Computed values

1. LuLaS2 (R3m): DFT-HSE06 calculated E_gap 0.0 eV
2. Ag3Ga (P-6m2), lattice parameters set to AuAg3 values: DFT-r2SCAN nearest-neighbor distance averaged over all atoms 2.877 Å, average distance from the Ga site to its 12 nearest neighbors 2.886 Å
3. Ga4PAs2Sb (R3m): MACE-MPA-0 (machine-learned potential) G_VRH 30.69 GPa, Hill-averaged Young's modulus 78.53 GPa, c11 103.2 GPa, c12 36.79 GPa, c13 33.21 GPa, c33 122.5 GPa
4. AgPS (Pnma), -1.2% biaxial strain in the (001) plane: DFT-r2SCAN unit-cell edge length a 11.85 Å, cell length b 3.499 Å, lattice constant c 5.950 Å, mass per unit volume 4.601 g/cm³, nearest-neighbor distance averaged over all atoms 2.182 Å, smallest first-neighbour distance of phosphorus 2.070 Å
5. Al5Sb3Te3 (Pmm2): DFT-PBEsol (remark: doubtful) average high-frequency dielectric constant 9.962, n∞ (orientational average) 3.156
6. BiTaNa2O6 (R3): DFT-r2SCAN electron band mass 0.45 m₀
7. chalcopyrite silver gallium telluride, uniaxial strain ∥ [110]: -0.75%: GW (G0W0@HSE06) calculated E_gap 1.4 eV [measured: unstrained AgGaTe2 (chalcopyrite, I-42d): band gap 1.32 eV (298 K, direct)]
8. ZrOHI (R-3m), at a pressure of 2 GPa: rVV10 (remark: without LO-TO splitting) highest optical phonon frequency at Γ 1225 cm⁻¹
9. cobalt phosphosulfide (Pmn2_1), uniaxial strain ∥ [100]: +1%: DFT-r2SCAN V/N 14 A^3/atom
10. SnCa2GeSe4 (P2/m), -0.75% (001) biaxial strain: DFT-r2SCAN minimum optical phonon frequency ω_min at the Γ point (imaginary modes negative) -49.10 cm⁻¹
11. Cu3CrAs2 (P-4m2): DFT-r2SCAN magnetization M 0.4 μB per atom
12. SC16 GaAs (Pa-3), +3% uniaxial strain along [001], other dimensions held: Tersoff (force field) (remark: without LO-TO splitting) highest optical phonon frequency at Γ 378 cm⁻¹ [measured: unstrained GaAs (F-43m): highest zone-centre phonon 269.1 cm⁻¹ (polycrystal, 295 K, micro-Raman)]
13. Cs2NaLiS2 (P-4m2): PET-OMat-S (machine-learned potential) bulk modulus 20 GPa
14. In3La2Ge (Pmm2): DFT-r2SCAN formation energy per atom -0.7 eV/atom
15. ScAg2NaCl6 (R-3), uniaxial strain ∥ [1-100]: +2%: DFT-PBEsol (remark: without LO-TO splitting) highest optical phonon frequency at Γ 279 cm⁻¹
16. wurtzite boron phosphide, uniaxial strain ∥ [0001]: +1.6%: DFT-r2SCAN unit-cell edge length a 3.186 Å, lattice constant c 5.375 Å, mass per unit volume 2.937 g/cm³, nearest-neighbor distance averaged over all atoms 1.961 Å, smallest first-neighbour distance of boron 1.961 Å, distance from B to its farthest first-shell neighbor 2.006 Å [measured: unstrained BP (cubic, F-43m): density 2.97 g/cm³]
17. MoFr2OCl5 (I4mm): DFT-HSE06 (remark: without LO-TO splitting) highest optical phonon frequency at Γ 1015 cm⁻¹
18. Al2In2NP3 (Amm2): DFT-r2SCAN formation energy per atom -0.5 eV/atom
19. CdBaTe2 (I-4m2): DFT-PBEsol ΘD (elastic) 166.9 K
20. K2NiF4-type ZrBa2O4, -1.5% (001) biaxial strain: rVV10 elastic strain energy 6.027 meV atom⁻¹, average in-plane normal stress (+ tensile, − compressive) -3.714 GPa
21. PbBr3 (C2/m), +1.12% [100]/[010] shear strain: GW (G0W0@HSE06) calculated E_gap 3.7 eV
22. Sn2Zn2S3Se (Cm): DFT-PBEsol electron band mass 0.45 m₀
23. Ta2Se (P4/nmm): rVV10 near-Fermi-level density of states (DOS, window half-width ≈ 0.2 eV) 0.718 states/eV per atom
24. Al2Cd2CaSe6 (P1): DFT-PBEsol formation energy per atom -0.9 eV/atom